PBEsol run on rock salt NbC, compare: mixture finished: volume in PBEsol = 11.01 Å³ per atom, formation energy in PBEsol = -0.619 eV per atom [measured: volume 11.16 Å³/atom (diffraction), formation enthalpy -140.7 kJ/mol (298 K)]
r²SCAN+D4 run on cubic RhTeI (F4̄3m) finished: magnetic moment = 0.0 μB/atom
r2SCAN run on orthorhombic MnGeN₂ finished: largest altermagnetic splitting = 0.13 eV, mean altermagnetic splitting = 0.022 eV, lead of the best altermagnetic order over the best other = 34.1 meV per magnetic atom
the study of a defect (r²SCAN+rVV10, against HSE06's band edges) run on tetragonal potassium beryllium hydride K₃BeH₅ (I4/mcm), point defect Vac_{H} finished: defect's formation energy in mid-gap, under the growth that favours it = 0.37 eV
r2SCAN run on tetragonal sodium technetium fluoride Na₂TcF₆ (P4₂/mnm) finished: calculated band gap = 2.8 eV
r²SCAN+rVV10 run on Li5Fe2N4 (I222) finished: largest atomic moment = 2.89 μB, magnetisation = 0.00 T
r2SCAN run on hexagonal magnesium iron phosphide MgFeP (P6̄2m) finished: largest atomic moment = 2.51 μB, magnetisation = 0.00 T, lead of parallel spins over the best other order = -53 meV per magnetic atom
r²SCAN+U run on orthorhombic barium strontium vanadium oxide BaSrVO₄ (Cmcm) finished: formation energy = -3.0 eV/atom